Formula & Space group & System & Theory & Ionization potential [eV] & measured \\
\hline
orthorhombic GeS & Pnma & sheet, 1 layer & HSE06@PBE & 5.43 & GeS (orthorhombic layered, Pnma): ionisation energy 5.74 eV (XPS) \\
InGaO3 & R-3 & (0001) surface, 9.4 Å film & PBE+D3 & 6.47 & - \\